DFT results

BaReO₃ in P6₃mc, no. 186 | MACE-MPA-0 (machine-learned potential) (remark: doubtful: it relaxed to a cell whose proportions differ from the given one's by over 8%) | G_H 17.36 GPa | Hill Young's modulus E_H 47.45 GPa | elastic tensor component C11 104.9 GPa | elastic tensor component C12 47.24 GPa | elastic tensor component C13 15.48 GPa | elastic tensor component C33 170.0 GPa
KRbH2 in P4/mmm | PBEsol | static relative permittivity 12.3
C11b Cr₂Al in I4/mmm, no. 139, ε_[110] = -1%, uniaxial | PBE | average transverse strain 0.275 %
Pb₃H₅Br in Cmc2₁, no. 36, 4.5 GPa | r²SCAN | cell length a 3.948 Å | lattice parameter b 7.051 Å | c-axis lattice parameter 20.49 Å | density 8.227 g/cm3 | mean NN distance 2.198 Å | avg. 1NN shell distance (H site) 2.545 Å
TaRu₂ in Fd-3m, no. 227 | r²SCAN | density of states N(E) averaged over approximately E_F ± 0.2 eV 1.154 states/eV per atom
B₆N₅P in Cm, no. 8, under biaxial strain of +2% in the (010) plane, other dimensions fixed | HSE06@PBE | theoretical E_g (direct) 2.952 eV
Al₂O₃ in R-3, no. 148, under biaxial strain of -0.8% in the (0001) plane | PBEsol | mean atomic volume 9.0 Å^3/atom; vs lab value: unstrained Al2O3 (R-3c): volume = 8.49 Å³/atom (298 K, diffraction)
ordered GaP₀.₅As₀.₅ in Cm, no. 8, ε_[001] = -0.8%, uniaxial | GFN1-xTB (tight binding) | mean atomic volume 23.1 Å^3/atom
CoNiAl2 in P4/mmm | r²SCAN | net magnetic moment μ 0.18 μB per atom
ScZnInC₂ in P-4m2, no. 115 | PBE | formation enthalpy 0.50 eV per atom
Sc4Al3Ru in Im-3m | r²SCAN | mean atomic volume 18.4 Å^3/atom
zinc blende GaN | PBEsol | mean atomic volume 11.4 Å^3/atom; vs lab value: GaN (P63mc): volume = 11.52 Å³/atom (diffraction)
B2 CoFe in Pm-3m, no. 221 | PBE (remark: doubtful: it includes the strain energy of another functional's geometry) | total energy with respect to the CuPt structure type -129.7 meV per atom
NiOCl, sheet | PBEsol | net magnetic moment μ 0.11 μB per atom
Cs₂S in P6₃/mmc, no. 194 | B3LYP | theoretical E_g (direct) 3.951 eV
rock-salt HfC in Fm-3m | PBEsol | cell length a 4.616 Å | density 12.86 g/cm3 | mean NN distance 2.308 Å | shortest Hf–neighbor distance in the first coordination shell 2.308 Å | longest center-to-vertex distance in the Hf coordination polyhedron 2.308 Å; vs lab value: a = 4.64 Å, density = 12.7 g/cm³ (ceramic, 298 K)
Si₂CGe in P-4m2, no. 115, under biaxial strain of +2% in the (001) plane | PBE | perpendicular strain ε_⊥ along the (001) normal -1.654 %
SiGe in Pmma, at 3 GPa | GFN1-xTB (tight binding) | mean atomic volume 22.3 Å^3/atom
D03 Mn₃Si | PBEsol (remark: doubtful; without LO-TO splitting) | highest optical phonon frequency at Γ 367 cm^-1
ordered PbS₀.₅Se₀.₅ in P4/nmm, no. 129 | rev-vdW-DF2 | formation enthalpy -0.61 eV per atom
Cr₂PCl in P-4m2, no. 115 | r²SCAN | net magnetic moment μ 2.00 μB per atom
TiVSi₂ in Pmmm, no. 47 | PBE | density of states N(E) averaged over approximately E_F ± 0.2 eV 0.690 states/eV per atom
Na₃Li₃MnO₄ in P6₃mc, no. 186 | r²SCAN | net magnetic moment μ 0.46 μB per atom
NaCl-type NaI | LDA | mean atomic volume 30.6 Å^3/atom; vs lab value: volume = 33.90 Å³/atom (diffraction)